| Crystal | Symmetry | Case | Method | Remark | Result | experiment |
|---|---|---|---|---|---|---|
| AgCuCl2 | P-4m2 | - | vdW-DF-cx | doubtful: it relaxed to a cell whose proportions differ from the given one's by over 8% | volume 19 Å³ per atom | - |
| trigonal S4SnTi | P3m1 | at 1 GPa | HSE | - | calculated band gap 1.0 eV | - |
| rutile GeO2 | P42/mnm | +1.5% biaxial strain in the (001) plane, other dimensions held | HSE06@PBE | - | calculated band gap 2.7 eV | unstrained GeO2 (rutile, P42/mnm): band gap 4.68 eV (10 K, optical absorption) |
| Pb2Sc2Se5 | P3m1 | P3m1 order with 29% unlike pairs | WC | - | N(E) within ~0.4 eV of EF 0.341 states/eV per atom | - |